ScZr₂CN₂ (P3m1)
functional: PBEsol
lattice constant a: 3.241 Å
length of lattice vector c: 7.911 Å

Zr₄C₃N (R3̄m), fluorine substituting for nitrogen (F(N)), sublattice concentration 1/4
functional: PBE
lattice constant a: 3.329 Å
length of lattice vector c: 32.45 Å
avg. dopant–NN distance (6 neighbors): 2.476 Å
relative change in volume per atom: 1.023 %

GaAlN₂ (Pmc2₁)
functional: PBEsol
lattice constant a: 3.148 Å
cell parameter along the b axis: 5.441 Å
length of lattice vector c: 5.097 Å
ρ: 4.745 g/cc
mean NN distance: 1.905 Å
minimum distance between any two atoms: 1.890 Å

VTa2NbO8 (Cmm2)
functional: PBE
lattice constant a: 6.778 Å
cell parameter along the b axis: 6.850 Å
length of lattice vector c: 6.049 Å
ρ: 7.494 g/cc
mean NN distance: 2.011 Å
mean bond length at the Ta site for 6-fold coordination: 2.023 Å

Ni₂SiGe (Pmc2₁)
functional: PBE
lattice constant a: 3.450 Å
cell parameter along the b axis: 5.733 Å
length of lattice vector c: 5.251 Å
ρ: 6.974 g/cc
mean NN distance: 2.318 Å
minimum distance between any two atoms: 2.290 Å

ZrPtS₂Se₂ (P3m1), yttrium substituting for zirconium (Y(Zr)), sublattice concentration 1/4
functional: rev-vdW-DF2
lattice constant a: 3.718 Å
length of lattice vector c: 10.81 Å
avg. dopant–NN distance (6 neighbors): 2.731 Å
relative change in volume per atom: -0.890 %

W₂SSe₃ (P3m1), antimony substituting for tungsten (Sb(W)) (next to 3 S and 3 Se), sublattice concentration 1/8
functional: r2SCAN+D3(BJ)
lattice constant a: 3.355 Å
length of lattice vector c: 12.74 Å
avg. dopant–NN distance (6 neighbors): 2.610 Å
relative change in volume per atom: 4.248 %

rock-salt tin arsenide, antimony substituting for arsenic (Sb(As)), x_Sb = 3.7%
functional: r2SCAN
lattice constant a: 5.768 Å
avg. dopant–NN distance (6 neighbors): 2.980 Å
relative change in volume per atom: 0.908 %

silicon (Si) (I4₁/amd), at a (001) biaxial strain of -0.8%
functional: PBEsol
lattice constant a: 3.822 Å
length of lattice vector c: 5.460 Å

ScNbSi₄ (F222)
functional: PBEsol
lattice constant a: 4.911 Å
cell parameter along the b axis: 8.402 Å
length of lattice vector c: 8.756 Å
ρ: 4.599 g/cc
mean NN distance: 2.590 Å
minimum distance between any two atoms: 2.572 Å

BAl3P2As2 (P3m1), Si substituting for B, 1 in 4
functional: r2SCAN
lattice constant a: 3.828 Å
length of lattice vector c: 12.57 Å
average distance from the dopant atom to the nearest neighboring atom: 2.262 Å
relative change in volume per atom: 2.481 %

Fe₂Co₃Al (P4/mmm)
functional: PBE
lattice constant a: 2.853 Å
length of lattice vector c: 8.528 Å
ρ: 7.546 g/cc
mean NN distance: 2.453 Å
minimum distance between any two atoms: 2.437 Å

wurtzite cadmium oxide, aluminum substituting for cadmium (Al(Cd)), sublattice concentration 1/18
functional: PBEsol
lattice constant a: 3.592 Å
length of lattice vector c: 5.694 Å
avg. dopant–NN distance (4 neighbors): 1.809 Å
relative change in volume per atom: -2.375 %

MgC2 (I4/mmm), N substituting for C, 1 in 16
functional: PBE
lattice constant a: 3.605 Å
length of lattice vector c: 5.606 Å
average distance from the dopant atom to the nearest neighboring atom: 1.201 Å
relative change in volume per atom: -2.610 %

Sn₃SiC₄ (Amm2), boron substituting for silicon (B(Si)), x_B = 16.7%
functional: PBE
lattice constant a: 3.458 Å
cell parameter along the b axis: 6.913 Å
length of lattice vector c: 9.819 Å
avg. dopant–NN distance (4 neighbors): 1.847 Å
relative change in volume per atom: -1.061 %

Si₇CGe₆ (Cm)
functional: LDA
lattice constant a: 12.48 Å
cell parameter along the b axis: 3.780 Å
length of lattice vector c: 11.32 Å
∠(a, c) of the conventional cell: 95.55 degrees

dititanium oxide (Ti₂O), thin film exposing the (101̄1) face, approximately 11 Å thick
functional: PBE
lattice constant a: 2.979 Å
cell parameter along the b axis: 10.91 Å
mean NN distance: 2.095 Å
out-of-plane distance between the outermost atoms: 9.434 Å

Mg₃Cd₅Se₂Te₆ (R3m)
functional: LDA
lattice constant a: 4.448 Å
length of lattice vector c: 87.00 Å

Ti₆InGa (P6̄m2)
functional: PBEsol
lattice constant a: 5.734 Å
length of lattice vector c: 4.670 Å
ρ: 5.891 g/cc
mean NN distance: 2.837 Å
mean bond length at the Ga site for 12-fold coordination: 2.856 Å

HfZrN₂ (P6̄m2), at a (0001) biaxial strain of -1.2%
functional: PBEsol
lattice constant a: 3.104 Å
length of lattice vector c: 5.446 Å

21R-silicon carbide, boron substituting for silicon (B(Si)) (site 3 of 7), x_B = 4.76%
functional: PBEsol
lattice constant a: 3.063 Å
length of lattice vector c: 52.55 Å
avg. dopant–NN distance (4 neighbors): 1.742 Å
relative change in volume per atom: -1.585 %

K₅Sr₂Sb₃ (Fmmm)
functional: PBE
lattice constant a: 8.127 Å
cell parameter along the b axis: 8.128 Å
length of lattice vector c: 25.89 Å

Fe₂Pt₃Ni₃ (P4̄m2), at a (001) biaxial strain of -2%
functional: PBEsol
lattice constant a: 3.603 Å
length of lattice vector c: 7.611 Å

GeBiSbTe₄ (R3m)
functional: rVV10
lattice constant a: 4.386 Å
length of lattice vector c: 42.19 Å
ρ: 6.477 g/cc
mean NN distance: 3.047 Å
mean spacing of neighbouring layers: 14.06 Å

NbSiC₂ (P6₃mc), bismuth substituting for silicon (Bi(Si)), sublattice concentration 1/8
functional: PBE
lattice constant a: 3.245 Å
length of lattice vector c: 11.33 Å
avg. dopant–NN distance (4 neighbors): 2.322 Å
relative change in volume per atom: 4.112 %

Ge₃Si₃N₈ (P31c)
functional: r2SCAN
lattice constant a: 7.957 Å
length of lattice vector c: 5.785 Å

Co₃Cu₂ (C2/m)
functional: PBEsol
lattice constant a: 7.832 Å
cell parameter along the b axis: 3.483 Å
length of lattice vector c: 5.548 Å
ρ: 9.374 g/cc
mean NN distance: 2.432 Å
∠(a, c) of the conventional cell: 134.7 degrees

PdCo3 (P-6m2)
functional: PBEsol
lattice constant a: 2.569 Å
length of lattice vector c: 8.146 Å
ρ: 10.10 g/cc
mean NN distance: 2.456 Å
mean bond length at the Pd site for 12-fold coordination: 2.595 Å

ScTaFe₂ (Fm3̄m)
functional: PBEsol
lattice constant a: 6.055 Å
ρ: 10.10 g/cc
mean NN distance: 2.622 Å
minimum distance between any two atoms: 2.622 Å

TaVC (P3m1), N substituting for C, 1 in 9
functional: PBE
lattice constant a: 3.023 Å
length of lattice vector c: 4.732 Å
avg. dopant–NN distance (6 neighbors): 2.112 Å
relative change in volume per atom: -0.415 %

WMoTe₄ (P3̄m1), bismuth substituting for molybdenum (Bi(Mo)), sublattice concentration 1/6
functional: rev-vdW-DF2
lattice constant a: 3.595 Å
avg. dopant–NN distance (6 neighbors): 3.038 Å
relative change in volume per atom: 3.056 %

LaCu₂ (P6/mmm)
functional: PBEsol
lattice constant a: 4.273 Å
length of lattice vector c: 3.745 Å
ρ: 7.459 g/cc
mean NN distance: 2.677 Å
minimum distance between any two atoms: 2.467 Å
measured: a = 4.345, c = 3.819 Å (diffraction)